Within r2SCAN, niobium tetratelluride (P4/mcc) is found to have a volume of 30.2 Å³ per atom. Measurements on NbTe4 (P4/mcc) find a volume of 28.88 Å³/atom (diffraction).
MnCoF6 (R-3) was studied in PBEsol+DMFT, where its largest lasting moment of a d shell in the paramagnet equals 2.961 μB and its largest instantaneous moment of a d shell equals 3.078 μB.
VFe2Pd6 (Fmmm) (uniaxial strain ∥ [001]: -3%) was studied in PET-OMat-S (machine-learned potential), where its volume equals 14.3 Å³ per atom.
Within PET-OMat-S (machine-learned potential), Re3S3Se2Te (Cm) (remark: doubtful: it includes the strain energy of another functional's geometry) is found to have a formation energy of -0.18 eV per atom.
C6H10O6 (C2) (under 6 GPa pressure) was studied in revM06, where its calculated smallest direct gap equals 7.833 eV.
Within PBEsol+D3(BJ), ordered Sn0.25Si0.75O2 (C2) is found to have a calculated smallest direct gap of 3.835 eV.
Within r2SCAN, ScB4As5 (I-4) is found to have a hole mass (harmonic mean over directions) of 0.539 m_e.
ScZrP2 (Fd-3m) was studied in PBEsol, where its volume equals 17.9 Å³ per atom.
Sc3Y2Ga2N7 (R3m) (+2.4% biaxial strain in the (0001) plane) was studied in PBEsol, where its hole mass (harmonic mean over directions) equals 0.506 m_e, its energy relative to the unstrained cell equals 17.10 meV/atom and its mean in-plane stress, positive in tension equals 9.686 GPa.
Within MACE-MPA-0 (machine-learned potential), Pt4Au2Se3S3 (P3m1) is found to have a bulk modulus of 73 GPa.
Within PET-OMAD-S (machine-learned potential), TaNbPt8 (Cmmm) (remark: without LO-TO splitting) is found to have a highest zone-center phonon of 251 cm⁻¹.
orthorhombic molybdenum hexafluoride (uniaxial strain ∥ [001]: +0.75%) was studied in PET-OMat-S+D3(BJ) (machine-learned potential), where its volume equals 14.9 Å³ per atom. In experiments on unstrained MoF6 (Pnma), the volume is 14.84 Å³/atom (diffraction).
Nb3WCo2Si4 (C2) was studied in PET-OMat-S (machine-learned potential), where its bulk modulus equals 207 GPa.
Within HSE06, SrCaY4O8 (Amm2) is found to have a calculated smallest direct gap of 4.722 eV.
Within TM, CaReF6 (R-3m) is found to have an electron effective mass of 4.22 electron masses.
Within OFR2, TiN (P-6m2) (on the lattice of MoN) is found to have a density of states within about 0.2 eV of the Fermi level of 0.399 states/eV per atom, a mean Fermi velocity of 3.004 10⁵ m/s, a spin polarisation near the Fermi level of 30.09 % and a largest spin moment on one atom of 0.628 μB.